Task: estimate the PBE result for Fe2BaO4 (P6_322, #182).
Answer: calculated band gap 1.74 eV

Task: estimate the HSE06 result for chalcopyrite AlAgSe2.
Answer: calculated band gap 2.30 eV
As measured, it has a band gap of 2.55 eV (chalcopyrite).

Task: estimate the r2SCAN result for RhCa2N2 (I4/mmm, #139).
Answer: calculated band gap 0.00 eV

Q: What does r2SCAN give for Ni4Fe3Sb4 (I-42m, #121)?
A: The calculated band gap is 0.00 eV.

Q: What does r2SCANh give for AlLiS2 (I-42d, #122)?
A: The calculated band gap is 4.64 eV.

Task: estimate the HSE06 result for Sn3AgSbTe5 (P3m1, #156).
Answer: calculated band gap 0.34 eV

Q: What does r2SCAN give for InCuF6 (P-31c, #163)?
A: The calculated band gap is 2.09 eV.

Task: estimate the r2SCAN result for EuSbO4 (P2/c).
Answer: calculated band gap 0.55 eV

Q: What does r2SCAN+rVV10 give for BiLi5I2 (P6_3/mmc, #194)?
A: The calculated band gap is 1.93 eV.

Q: What does r2SCAN give for Ti3Rh2IrAs3 (P3m1)?
A: The calculated band gap is 1.09 eV.

Q: What does r2SCANh give for double perovskite NbDyBa2O6 (remark: 4f levels left out)?
A: The calculated band gap is 4.37 eV.

Task: estimate the r2SCAN result for Co4La3Ge4 (I4/mmm, #139).
Answer: calculated band gap 0.00 eV

Q: What does evGW0 give for CdBi2Se4 (C2/m, #12)?
A: The calculated band gap is 1.64 eV.

Q: What does PBEsol give for Cu3Ni12Co8B6 (Fm-3m, #225)?
A: The calculated band gap is 0.00 eV.

Task: estimate the HSE06 result for Al2Be2CaP4 (P-3m1, #164).
Answer: calculated band gap 0.65 eV

Task: estimate the r2SCAN+U result for Bi2AlCrO6 (P21/c).
Answer: calculated band gap 2.63 eV

Q: What does HSE06 give for GaInLi2S4 (Pc, #7)?
A: The calculated band gap is 3.69 eV.

Task: estimate the r2SCAN+rVV10 result for Cs2ZnOs(CN)6 (Fm-3m).
Answer: calculated band gap 4.66 eV

Q: What does HSE06 give for Pt3Rb2Se4 (Fmmm, #69)?
A: The calculated band gap is 2.03 eV.

Q: What does HSE06 give for VO (P6_3/mmc, #194)?
A: The calculated band gap is 3.35 eV.

Task: estimate the HSE06 result for RbYO2 (R-3m).
Answer: calculated band gap 5.16 eV

Task: estimate the r2SCAN+rVV10 result for Lu2S3 (Pnma, #62).
Answer: calculated band gap 0.92 eV
In the lab, Lu2S3 (R-3c) shows a band gap of 3.44 eV (295 K, optical absorption edge).

Task: estimate the DD-r2SCANH with spin-orbit coupling result for Li2SiTeO6 (R3).
Answer: calculated band gap 7.36 eV

Q: What does HSE06 give for LiPbF3 (Pnma)?
A: The calculated band gap is 5.41 eV.

Q: What does r2SCANh give for Cu2B6S3 (F4_132, #210) (treated as non-magnetic)?
A: The calculated band gap is 1.93 eV.

Q: What does HSE06 give for CrVO4 (I41md)?
A: The calculated band gap is 1.65 eV.
Measurements on CrVO4 (Cmcm) find an optical gap of 2.62 eV (from a Tauc plot for direct transitions, at room temperature, by optical absorption, on a pressed polycrystalline pellet).

Task: estimate the r2SCAN+rVV10 result for LiScCrF6 (P2/c).
Answer: calculated band gap 1.78 eV

Q: What does HSE06 give for Ba2CdAs2 (Cmc21)?
A: The calculated band gap is 1.07 eV.

Q: What does r2SCAN+U give for α′-V2NaO5?
A: The calculated band gap is 0.91 eV.
Experiment gives it an optical gap of 0.9 eV (single crystal, 300 K, ellipsometry).

Task: estimate the GW (G₀W₀@r2SCAN) result for cubic SnCa2 (start: r²SCAN).
Answer: calculated band gap 1.31 eV
Measurements on SnCa2 (PbCl2 type, Pnma) find a band gap of 0.9 eV.

Task: estimate the HSE06 result for BiLi4S2Br3 (R-3m, #166).
Answer: calculated band gap 2.42 eV

Q: What does PBE give for Bi3Mg4K (Cmcm, #63)?
A: The calculated band gap is 0.11 eV.